Task: estimate the r2SCAN+D3(BJ)-ATM result for Al4In3P2As5 [Cm].
Answer: atomic volume 24 A^3/atom

Task: estimate the DFT (r2SCAN) result for Tl5AgO2S [P4/mmm].
Answer: atomic volume 28 A^3/atom

Task: estimate the DFT-PBEsol result for HgCu2SiSSe3 [Cm].
Answer: atomic volume 21 A^3/atom

Task: estimate the MACE-MPA-0 (machine-learned potential) result for K2UO4 (potassium monouranate) [I4/mmm].
Answer: atomic volume 18 A^3/atom
Experiment gives K2UO4 (I4/mmm) a volume of 17.62 Å³/atom (diffraction).

Q: What does r2SCAN+rVV10 give for TaZr2S5Te [Cm]?
A: The atomic volume is 23 A^3/atom.

Q: What does HSEsol+SOC give for RaTe (radium telluride) [Fm-3m]?
A: The atomic volume is 46 A^3/atom.

Task: estimate the DFT-PBEsol result for sodium thallium chloride (NaTlCl4) [I41/a].
Answer: atomic volume 26 A^3/atom

Task: estimate the DFT (r2SCAN) result for HgSn2SeTe2 [C2].
Answer: atomic volume 30 A^3/atom

Q: What does DFT-PBEsol give for Co3Si2 [P-3m1]?
A: The atomic volume is 11 A^3/atom.

Task: estimate the DFT (r2SCAN) result for calcium lead tin telluride (CaPb2SnTe4) [P4/mmm].
Answer: atomic volume 34 A^3/atom

Q: What does DFT-PBEsol give for AgGaOS [P21/c]?
A: The atomic volume is 18 A^3/atom.

Task: estimate the EAM (force field) result for Ti6W3Co2Ni [Cmmm].
Answer: atomic volume 16 A^3/atom

Task: estimate the DFT (r2SCAN) result for Zn2CdSTe2 [P3m1].
Answer: atomic volume 27 A^3/atom

Task: estimate the DFT (r2SCAN) result for AuBiAs [P213].
Answer: atomic volume 24 A^3/atom

Task: estimate the PET-OMat-S (machine-learned potential) result for cesium silver bromide (Cs5AgBr4) [I4/mmm].
Answer: atomic volume 52 A^3/atom

Q: What does DFT-PBEsol give for CePd2In8 [C2/m]?
A: The atomic volume is 23 A^3/atom.